{"formula": "RuOsTe₄", "sg": "P2₁/c", "xc": "r²SCAN+rVV10", "calculated band gap [eV]": 0.1}
{"formula": "orthorhombic ZnSnN₂", "sg": "Pna2₁", "xc": "HSE06", "calculated band gap [eV]": 1.3}
{"formula": "β-V₂O₅", "xc": "HSE06", "calculated band gap [eV]": 2.9, "experiment": "V2O5 (Pmmn): optical gap = 2.31 eV (powder, diffuse reflectance)"}
{"formula": "Ca₂GaAl₃O₈", "sg": "Pm", "xc": "r2SCAN", "calculated band gap [eV]": 5.2}
{"formula": "AgZn₂AlTeS₃", "sg": "Pmn2₁", "xc": "r2SCAN", "calculated band gap [eV]": 2.3}
{"formula": "Ni5Co3O16", "sg": "R-3m", "xc": "r2SCAN", "calculated band gap [eV]": 0.0}
{"formula": "PbCeTh₂O₈", "sg": "P4/mmm", "xc": "HSE06", "calculated band gap [eV]": 0.5}
{"formula": "Ca5Ni4V6O24", "sg": "I4122", "xc": "HSE06", "calculated band gap [eV]": 4.4}
{"formula": "beta-Ge₃N₄", "xc": "HSE06", "calculated band gap [eV]": 3.6}
{"formula": "SbO(AsO₄)", "sg": "Pnma", "xc": "r²SCAN+rVV10", "calculated band gap [eV]": 2.2}
{"formula": "InAl₂Sb₃", "sg": "Cmc2₁", "xc": "DD-r²SCANH with spin-orbit coupling", "calculated band gap [eV]": 1.2}
{"formula": "beta-GeSe₂", "sg": "P2₁/c", "xc": "HSE06+D3", "calculated band gap [eV]": 2.4, "experiment": "band gap = 2.5 eV (crystalline)"}
{"formula": "Sr₂Cu(BO₃)₂", "sg": "P2₁/c", "xc": "HSE06", "calculated band gap [eV]": 3.8}
{"formula": "Ta2O5", "sg": "C2/m", "xc": "HSE06", "calculated band gap [eV]": 3.8, "experiment": "Ta2O5 (phase not stated): band gap = 3.9 eV"}
{"formula": "foordite SnNb₂O₆", "xc": "r²SCAN+rVV10", "calculated band gap [eV]": 1.9, "experiment": "optical gap = 2.33 eV (roughly, with about 2.45 eV in most powders from a flux, at an unstated temperature, by diffuse reflectance)"}
{"formula": "ZnBe3O4", "sg": "I-42m", "xc": "DD-r²SCANH with spin-orbit coupling", "calculated band gap [eV]": 8.1}
{"formula": "Cu₃PS₄", "sg": "I4̄2m", "xc": "DD-RSH-CAM with spin-orbit coupling", "calculated band gap [eV]": 2.5}
{"formula": "Rb8CrMo7Sb8O48", "sg": "Cm", "xc": "r2SCAN", "calculated band gap [eV]": 1.5}
{"formula": "TaRuTe₄", "sg": "Pmn2₁", "xc": "r2SCAN", "calculated band gap [eV]": 0.0}
{"formula": "PbY₈Ta₃O₂₁", "sg": "C2", "xc": "r²SCANh", "calculated band gap [eV]": 1.9}
{"formula": "Ba₂Fe₂SiO₇", "sg": "P2₁", "xc": "r²SCAN+U", "calculated band gap [eV]": 3.0}
{"formula": "Co₃Ga₂Ge", "sg": "Pmma", "xc": "r2SCAN", "calculated band gap [eV]": 0.0}
{"formula": "HfVO4", "sg": "C2/m", "xc": "HSE06", "calculated band gap [eV]": 2.6}
{"formula": "MgGa₂GeO₆", "sg": "R3", "xc": "r2SCAN", "calculated band gap [eV]": 3.8}